At the r²SCAN level, TaTi2 [Fd-3m] shows a theoretical VBM–CBM gap of 0.0 eV.
Measurements on CuTi2Sb3 (P-4m2) find a volume of 22.18 Å³/atom (diffraction). At the LDA level, CuTi2Sb3 [P-4m2] shows a volume per atom of 19 A^3/atom.